Computed values

Crystal, Symmetry, Case, Theory, Remark, Volume per atom [Å³/atom], observed
W2AlC, P63/mmc, -, DFT (r2SCAN), -, 13, -
CaPdCl4, I4/mcm, -, AM05, -, 23, -
Ti3W3CN5, P3m1, -, DFT-PBEsol, -, 10, -
Cd4ZnSe3STe, "C2, #5", ordered Imm2 structure with 20% unlike-atom pairs, Stillinger-Weber (force field), -, 27, -
rock-salt mercury selenide, "Fm-3m, #225", initialized in the I4/mmm phase, MS2, -, 23, HgSe (F-43m): volume 28.15 Å³/atom (diffraction)
Sc4PdPtAl2, "Pmm2, #25", -, PET-OMat-S (machine-learned potential), -, 20, -
ScSbSe3, "P2_1/m, #11", (001) plane strained biaxially by +1.6%, HSE06+D3, -, 27, -
PtNb2Se6, "C2/m, #12", (010) plane strained biaxially by -1.6%, rev-vdW-DF2, -, 21, -
TiPdSi, "P6_3mc, #186", -, MACE-MPA-0 (machine-learned potential), doubtful: it relaxed to a cell whose proportions differ from the given one's by over 8%, 15, -
Ba6CdBiSb, "P-6, #174", -, SevenNet-0 (machine-learned potential), -, 45, -
Pd3Ni2AgIn2, "R3m, #160", -, DFT (r2SCAN), -, 15, -
Hg3Zn5S6Se2, P3m1, -, optPBE-vdW, -, 24, -